Calculated properties

According to MACE-MPA-0 (machine-learned potential), TiHfMgSrO₆ (space group Pmmm) (remark: without LO-TO splitting) has a highest-frequency Γ mode without LO–TO splitting of 837 1/cm.

At the MACE-MPA-0 (machine-learned potential) level, InAs (indium arsenide) (remark: without LO-TO splitting) shows a highest-frequency Γ mode without LO–TO splitting of 206 1/cm. As measured, InAs (F-43m) has a highest zone-centre phonon of 217.4 cm⁻¹ (zincblende, 300 K, polarized micro-Raman).

According to MACE-MPA-0 (machine-learned potential), rock-salt yttrium antimonide (remark: without LO-TO splitting) has a highest-frequency Γ mode without LO–TO splitting of 145 1/cm.

According to CHGNet 0.3.0 (machine-learned potential), rock-salt zirconium carbide (space group Fm3̄m) (remark: without LO-TO splitting) has a highest-frequency Γ mode without LO–TO splitting of 349 1/cm. As measured, it has a zone-centre TO phonon of 13 THz (zone-centre optical mode, TO and LO not distinguished).

According to MACE-MPA-0 (machine-learned potential), SnPbSi2O8 (space group Pmmm) (remark: without LO-TO splitting) has a highest-frequency Γ mode without LO–TO splitting of 766 1/cm.

According to PET-OMat-S (machine-learned potential), In₄SbP₃ (space group P4̄3m) (+0.8% (001) biaxial strain) (remark: without LO-TO splitting) has a highest-frequency Γ mode without LO–TO splitting of 280 1/cm.

At the PET-OMAD-S (machine-learned potential) level, CsCl-type AlSc (+2.4% (001) biaxial strain) (remark: without LO-TO splitting) shows a highest-frequency Γ mode without LO–TO splitting of 284 1/cm.

According to CHGNet 0.3.0 (machine-learned potential), Zn₄CdCuO₆ (space group R3) (remark: without LO-TO splitting) has a highest-frequency Γ mode without LO–TO splitting of 486 1/cm.

At the PET-MAD-S 1.6 (machine-learned potential) level, Ti₂ZrN₃ (space group I4/mmm) (+2% biaxial strain in (001), no Poisson relaxation) (remark: without LO-TO splitting) shows a highest-frequency Γ mode without LO–TO splitting of 562 1/cm.

According to DFT (PBEsol), TiHf₂SiO₈ (space group I4̄m2) (shear strain of +1.2% between the [110] and [001] directions) (remark: without LO-TO splitting) has a highest-frequency Γ mode without LO–TO splitting of 962 1/cm.

According to MACE-MPA-0 (machine-learned potential), Fe2CoMnB2 (space group Fmm2) (remark: without LO-TO splitting) has a highest-frequency Γ mode without LO–TO splitting of 521 1/cm.

According to MACE-MPA-0 (machine-learned potential), AlHf₃C₂ MAX phase (remark: without LO-TO splitting) has a highest-frequency Γ mode without LO–TO splitting of 576 1/cm.

At the DFT (r2SCAN) level, AlGaP₂ (space group R3m) (at the lattice parameters of GaAlAs₂) (remark: without LO-TO splitting) shows a highest-frequency Γ mode without LO–TO splitting of 382 1/cm.

At the MACE-MPA-0 (machine-learned potential) level, AlInSe₃ (space group C2/m) (remark: without LO-TO splitting) shows a highest-frequency Γ mode without LO–TO splitting of 260 1/cm.

According to PET-OMAD-S (machine-learned potential), HgCd₂S₂Se (space group P3m1) (+1.6% (0001) biaxial strain) (remark: without LO-TO splitting) has a highest-frequency Γ mode without LO–TO splitting of 274 1/cm.

At the DFT (PBEsol) level, cubic rubidium cadmium fluoride (space group Pm3̄m) (shear strain of +2.25% between the [001] and [110] directions) (remark: without LO-TO splitting) shows a highest-frequency Γ mode without LO–TO splitting of 420 1/cm.